Ge1 Pb14 Sn1 (Amm2) by DFT (r2SCAN) -> mean density of states in a window of roughly ±0.4 eV centred on EF 0.283 states/eV per atom
Ag1 Li1 O6 Ta2 (Cmmm), at 12 GPa by DFT-PBE -> distance from Ag to its farthest first-shell neighbor 2.690 Å, change in cell volume -6.429 %
indium(II) sulfide (InS) (C2/m), +1% biaxial strain in the (001) plane, other dimensions held by r²SCAN+rVV10 (remark: without LO-TO splitting) -> highest phonon wavenumber at q = 0 (without LO–TO splitting) 296 cm⁻¹; vs measured: unstrained InS (Pnnm): highest zone-centre phonon = 317.6 cm⁻¹ (single crystal, 300 K, Raman scattering)
Ruddlesden-Popper Sr2TiO4 (I4/mmm) by WC -> C33 251.5 GPa, C44 73.03 GPa
yttrium hexaboride (YB6) (Pm-3m) by DFT-PBE -> formation energy -0.40 eV atom⁻¹
Se3 Te1 Ti4 (P-6m2) by DFT-PBE -> mean density of states in a window of roughly ±0.2 eV centred on EF 0.656 states/eV per atom, Voigt–Reuss–Hill shear modulus 67.44 GPa, polycrystalline Young's modulus (Hill) 166.9 GPa, C11 152.9 GPa, C12 60.93 GPa, C13 84.52 GPa
I-aurous bromide, +1.2% shear strain between [001] and [100] by r²SCAN+D3(BJ) -> conduction-band effective mass 0.20 m0
beta-beryllium monoxide, +2% biaxial strain in the (001) plane by PET-OMat-S (machine-learned potential) -> energy relative to the unstrained structure 7.632 meV per atom, mean in-plane stress (negative in compression) 8.309 GPa
B1 lead monotelluride by WC -> calculated energy gap 0.64 eV; vs measured: band gap = 0.3 eV (rock-salt)
T2-MgAl2C2 (P-3m1), +2.4% biaxial strain in the (0001) plane by DFT-PBEsol -> strain perpendicular to the (0001) plane -1.011 %
Nb1 Ni1 Si1 (Pnma) by DFT-PBE -> formation energy -0.72 eV atom⁻¹
C1 Ge1 Si2 (P3m1), -3.6% uniaxial strain along [0001] by DFT (r2SCAN) -> lattice constant a 3.476 Å, lattice constant c 5.685 Å, density 3.930 g cm⁻³, mean nearest-neighbour distance 2.018 Å, shortest C nearest-neighbour distance 1.881 Å, distance from C to its farthest first-shell neighbor 2.067 Å